DFT results

formula & space group & system & method & remark & result & measured \\
\hline
Cd$_2$Na$_4$CS$_2$ & #123 & - & AM05 & - & mean density of states in a window of roughly ±0.2 eV centred on E$_F$ 0.399 states/eV per atom & - \\
cesium manganese iodide (CsMnI$_3$) & #194 & ε$_{biax}$ = +3% in the (0001) plane & DFT-PBEsol & - & largest atomic spin magnetic moment 4.324 μ_B & unstrained CsMnI3 (P63/mmc): ordered moment = 3.7 μB (powder, for Mn, neutron diffraction) \\
PdTiSi$_2$ & #31 & uniaxial strain ∥ [100]: +3%, transverse dimensions constant & DFT-PBE & - & mean density of states in a window of roughly ±0.2 eV centred on E$_F$ 0.470 states/eV per atom; E(ε) − E(0) 8.848 meV per atom; stress along the uniaxial loading direction (positive for tension) 6.267 GPa & - \\
Sn$_4$InPdAu$_2$ & #10 & ε$_{biax}$ = +0.75% in the (001) plane & DFT-r2SCAN & - & lattice parameter a 5.631 angstrom; cell parameter along the b axis 4.402 angstrom; cell parameter along the c axis 7.706 angstrom; crystal density 9.485 g cm⁻³; average nearest-neighbor distance 2.766 angstrom; distance from palladium to the closest atom in its first coordination shell 2.709 angstrom & - \\
YIn3N4 & Pm-3m & - & DFT-PBEsol & doubtful & mean density of states in a window of roughly ±0.2 eV centred on E$_F$ 0.020 states/eV per atom & - \\
Sn$_2$MnZr & #25 & spin-unpolarized & DFT-PBEsol & doubtful & total energy relative to the ferromagnetically initialized calculation 501.9 meV per Mn atom & - \\
Fe3CoTe4 & P-4m2 & +1.5% biaxial strain in the (001) plane & rev-vdW-DF2 & - & lattice parameter a 3.737 angstrom; cell parameter along the c axis 12.40 angstrom; crystal density 7.067 g cm⁻³; average nearest-neighbor distance 2.529 angstrom; distance from tellurium to the closest atom in its first coordination shell 2.477 angstrom; maximum distance from Te to its first-shell neighbors 2.581 angstrom & - \\
ordered AlSe$_{0.5}$S$_{0.5}$ & - & 2D form, in-plane strain: -1%, biaxial & MACE-MPA-0 (machine-learned potential) & - & E(ε) − E(0) 2.031 meV per atom; mean in-plane 2D stress (positive = tensile) -1.157 N/m & - \\
ordered Cd$_{0.25}$Hg$_{0.25}$Zn$_{0.5}$Te & #82 & uniaxially strained by +1.5% along [110] & DFT-PBEsol & - & lattice parameter a 6.344 angstrom; cell parameter along the c axis 12.37 angstrom; crystal density 6.365 g cm⁻³; average nearest-neighbor distance 2.678 angstrom; distance from zinc to the closest atom in its first coordination shell 2.633 angstrom; maximum distance from Zn to its first-shell neighbors 2.641 angstrom & - \\
NiZrSi$_2$ & #31 & ε$_{biax}$ = +0.5% in the (001) plane & DFT (LDA) & - & mean density of states in a window of roughly ±0.2 eV centred on E$_F$ 0.280 states/eV per atom & - \\
cubic cadmium telluride & - & - & DFT-r2SCAN & - & cell volume per atom 35.3 Å³/atom & volume = 34.01 Å³/atom (diffraction) \\
AuInTe2 & P3m1 & - & MACE-MPA-0 (machine-learned potential) & - & cell volume per atom 36.0 Å³/atom & - \\
PtCo3Si4 & R3 & - & DFT-PBEsol & - & ΔH$_f$ -0.62 eV per atom & - \\
Zn$_3$Cd$_2$MgO$_6$ & #8 & - & DFT-PBEsol & - & m$_e$* 0.12 m0 & - \\
Ni$_3$PtSiGe$_3$ & #6 & ε$_{biax}$ = -2% in the (001) plane & SCAN & - & mean density of states in a window of roughly ±0.2 eV centred on E$_F$ 0.317 states/eV per atom & - \\
manganese phosphorus trisulfide (MnPS$_3$) & #12 & ε$_{biax}$ = +3% in the (001) plane & rev-vdW-DF2 & - & lattice parameter a 6.173 angstrom; cell parameter along the b axis 10.71 angstrom; cell parameter along the c axis 6.637 angstrom; crystal density 2.895 g cm⁻³; average nearest-neighbor distance 2.169 angstrom; distance from sulfur to the closest atom in its first coordination shell 2.058 angstrom & MnPS3 (monoclinic layered, C2/m): a = 6.077, b = 10.55, c = 6.805 Å (powder XRD, on the paper's own axes) \\
B2 ZnY & #221 & - & DFT-PBEsol & - & mean density of states in a window of roughly ±0.2 eV centred on E$_F$ 1.142 states/eV per atom; mean Fermi velocity ⟨v$_F$⟩ 2.914 10⁵ m/s & - \\
BiThTe & #129 & - & PET-OMat-S (machine-learned potential) & - & elastic stiffness c44 24.82 GPa; Poisson's ratio from the Hill-averaged bulk and shear moduli 0.316; longitudinal acoustic velocity (polycrystalline average) 3.196 km/s; speed of sound (shear waves, polycrystal) 1.658 km/s; Debye temperature from elastic constants 174.9 K & - \\
Al$_6$Ni$_4$HfBa & #191 & - & DFT-PBE & - & mean density of states in a window of roughly ±0.4 eV centred on E$_F$ 0.589 states/eV per atom & - \\
Ni3Cu4 & C2/m & - & DFT-PBEsol & doubtful & mean density of states in a window of roughly ±0.2 eV centred on E$_F$ 0.836 states/eV per atom; degree of spin polarisation around E$_F$ -15.61 % & - \\
MoCrN$_2$ & #164 & uniaxially strained by +0.75% along [1-100] & PET-OMat-S (machine-learned potential) & - & cell volume per atom 9.3 Å³/atom & - \\
Ni$_3$CoSi$_8$ & #123 & - & SevenNet-l3i5 (machine-learned potential) & - & cell volume per atom 13.2 Å³/atom & - \\
InAl3P4 & R3m & - & WC & - & m$_e$* 0.33 m0 & - \\
SnGeSeTe & P4/mmm & - & DFT (LDA) & - & elastic stiffness c44 21.29 GPa; Poisson's ratio from the Hill-averaged bulk and shear moduli 0.231; longitudinal acoustic velocity (polycrystalline average) 4.111 km/s; speed of sound (shear waves, polycrystal) 2.432 km/s; Debye temperature from elastic constants 271.7 K & - \\
WNbO$_4$ & #65 & - & DFT-r2SCAN & - & mean density of states in a window of roughly ±0.2 eV centred on E$_F$ 0.499 states/eV per atom & - \\
La4PbSb2 & I-42d & +1.6% biaxial strain in the (001) plane & DFT-PBE & - & perpendicular strain ε$_⊥$ along the (001) normal -1.014 % & - \\
P$_2$TeO$_8$ & #58 & - & DFT-PBE & - & maximum distance from O to its first-shell neighbors 1.612 angstrom & - \\
TiRuCN & #186 & pressure: 4 GPa & DFT-r2SCAN & - & relative change in volume ΔV/V$_0$ -2.670 % & - \\
V$_5$B$_2$Si & #140 & - & DFT-PBE & - & largest atomic spin magnetic moment 0.000 μ_B & - \\
SnSiO4 & P63 & at 12 GPa & DFT-PBE & - & cell volume per atom 15.8 Å³/atom & - \\
Nb$_2$ZrPb$_3$O$_9$ & #65 & ε$_{biax}$ = +2.4% in the (001) plane & DFT-PBEsol & doubtful & E(ε) − E(0) 17.22 meV per atom & - \\
NbTi$_2$HfN$_4$ & #25 & pressure: 1.5 GPa & MACE-MPA-0 (machine-learned potential) & - & cell volume per atom 10.4 Å³/atom & - \\